First-principles data

formula  space group  method  r2SCAN Reuss-averaged bulk modulus at room temperature [GPa]  lab value
Ni2SbZr  No. 194  r²SCAN, Reuss's bound at 300 K  148.7  -
Mo2ScW  No. 129  r²SCAN, Reuss's bound at 300 K  138.3  -
N6Ta5  No. 182  r²SCAN, Reuss's bound at 300 K  299.5  N6Ta5 (P63/mcm): bulk modulus = 287 GPa (powder, synchrotron XRD in a diamond anvil cell to 41 GPa)
karrooite (MgO5Ti2)  No. 63  r²SCAN, Reuss's bound at 300 K  168.9  bulk modulus = 158 GPa (karrooite, pseudobrookite type, disordered cations, isothermal, K' fixed at 4, high-pressure X-ray diffraction)
Co2GaSbTa2  No. 122  r²SCAN+rVV10, Reuss's bound at 300 K  188.1  -